Simulation summary

WMo₃SSe₇ (space group P3m1), neutral antisite sulfur on the selenium sublattice (site 2 of 7), 36-atom cell | rev-vdW-DF2 | calculated widest gap near the Fermi level 0.612 eV | calculated gap between filled and empty levels 0.612 eV
TlBS₃ (space group P2₁/c), (010) face, 11.8 Å film | PET-OMat-S (machine-learned potential) | surface energy 0.02 J/m²
Sb₂OTe₂ (space group C2/m) | DFT-r2SCAN | calculated gap between filled and empty levels 0.000 eV
yttrium monobromide (space group P-3m1), sheet, 2 layers | vdW-DF | density of states within about 0.2 eV of the Fermi level 1.427 states/eV per atom
In₅P₃As₂ (space group I-4m2), (100) face, 8.6 Å film | WC | calculated smallest direct gap 1.062 eV; vs experiment: In5P3As2 (alloy, F-43m): band gap = 0.93 eV (film, 4 K, photoluminescence)
hcp elemental ruthenium (space group P6₃/mmc), (0001) face, 8.6 Å film | DFT-PBE | work function 4.97 eV; vs experiment: work function = 5.4 eV ((0001) face)
zinc orthosilicate (space group I-42d) | DFT-PBEsol | calculated widest gap near the Fermi level 2.777 eV | calculated gap between filled and empty levels 2.777 eV; vs experiment: Zn2SiO4 (willemite, R-3): band gap = 5.4 eV
CdPb₃Se₄ (space group Pm-3m) | optB88-vdW (remark: doubtful: the cell and its end members may not have kept one structure) | energy of mixing from PbSe and CdSe in the Fm-3m structure 43.44 meV/atom
RhPt (space group P4/mmm), (110) face, 11.6 Å film | DFT-PBEsol | surface energy 2.52 J/m²
hexagonal Na3P (space group P63/mmc), (0001) surface, 8.8 Å film | HSE03 | calculated smallest direct gap 0.869 eV
ZnO, (110) film, about 9 Å thick, with Mg for the outermost Zn | HSEsol | calculated band gap 2.33 eV
Nb₄AsP₃ (space group Cm) | LAK (remark: doubtful: it includes the strain energy of another functional's geometry) | formation energy -0.95 eV per atom